CaNi2Al intermetallic in R-3m, in the unit cell of CaNi2Ga | r2SCAN | computed band gap 0.00 eV
B3Sb2P in Cmc2_1 | PBEsol (remark: doubtful) | static permittivity 11.7
Ti7In intermetallic in Fm-3m | PBEsol | bulk modulus 117 GPa
B20 PtAl in P213, +1.6% biaxial strain in the (111) plane | r2SCAN | lowest optical phonon at the zone centre (negative if imaginary) 92.20 cm⁻¹
Ba3SiO in Imma, pressurized to 1.5 GPa | MACE-MPA-0+D3(BJ) (machine-learned potential) | volume 29.3 Å³ per atom
Sr2Nb2O7 in C2/m | PBEsol | bulk modulus 83 GPa
ZrNb3C2N2 in Pmmm | HSE06 | computed band gap 0.00 eV
Ca2AsP3N8 in P1 | BEEF-vdW | computed band gap 2.88 eV
D019 Ni3Sn, under biaxial strain of +1.6% in the (0001) plane, other dimensions fixed | r2SCAN | density of states within about 0.2 eV of the Fermi level 0.608 states/eV per atom | energy relative to the unstrained cell 8.178 meV/atom | mean in-plane stress, positive in tension 6.198 GPa
MgAl2Se4 in P-42m | r2SCAN | computed smallest direct gap 2.824 eV
potassium tin oxide (KSnO3) in P4mm | SevenNet-0 (machine-learned potential) | volume 17.5 Å³ per atom
cadmium mercury zinc selenide (Cd2HgZnSe4) in Cm, under biaxial strain of -0.8% in the (001) plane | PBEsol (remark: without LO-TO splitting) | top optical phonon 211 cm⁻¹
yttrium platinum telluride (Y2Pt2Te) in P-6m2 | r2SCAN | volume 25.8 Å³ per atom
AlZn3 intermetallic in Pm-3m, in the unit cell of AlPd3 | PBEsol (remark: without LO-TO splitting) | top optical phonon 259 cm⁻¹
LaYIr2B2N2 in P4mm | LDA | energy of formation -1.29 eV per atom
vanadium boride (VB3) in R-3m, in the unit cell of WB3 | BLYP | density of states within about 0.2 eV of the Fermi level 0.527 states/eV per atom
Tl2Ga3P3S3 in Pm | HSE06 | computed smallest direct gap 1.503 eV
scandium gallium aluminum nitride (ScGaAlN3) in Imm2, uniaxial [010] strain of -0.75% | PBEsol | lowest optical phonon at the zone centre (negative if imaginary) 157.3 cm⁻¹
MgZn3STe3 in R3m | LDA | mean electron mass 0.10 electron masses
Zr2Nb2AlGa intermetallic in Cmcm | mBEEF (remark: doubtful: the cell and its end members may not have kept one structure) | energy of mixing from ZrNbGa and ZrNbAl in the I4/mmm structure 1.518 meV/atom
Al3Zn5P4 in Cm | HSE06 | volume 16.5 Å³ per atom
4H-ZnS, uniaxial [11-20] strain of -1% | Stillinger-Weber (force field) | volume 19.7 Å³ per atom [measured: unstrained ZnS (4-layer polytype, P63mc): volume 19.81 Å³/atom (diffraction)]
Ba2Cu2CoO2S2 in I4/mmm, pressurized to 3 GPa | LDA | net moment 0.20 μB per atom
LaCuBN in P4/nmm | r2SCAN | energy of formation -0.91 eV per atom
Heusler TiFe2Al | PET-OMat-S (machine-learned potential) | volume 12.3 Å³ per atom
InGa2AsP2 in I-4m2 | PBEsol | mean electron mass 0.06 electron masses
Cd4SSe3 in P-43m | r2SCAN | volume 28.0 Å³ per atom
Zn4SeTe3 in P4/mmm | HSE06 (remark: without LO-TO splitting) | top optical phonon 147 cm⁻¹
nickel gallium antimonide (NiGaSb) in R-3m | SCAN | density of states within about 0.2 eV of the Fermi level 0.400 states/eV per atom
RhPtNiAl3 in P3m1 | HSE06 (remark: doubtful: it includes the strain energy of another functional's geometry) | energy of formation -1.03 eV per atom
MgTaRu2 intermetallic in Fm-3m | r2SCAN | energy of formation -0.39 eV per atom
zirconium hafnium nitride (ZrHf3N4) in I4/mmm | PET-MAD-S 1.6 (machine-learned potential) | volume 11.8 Å³ per atom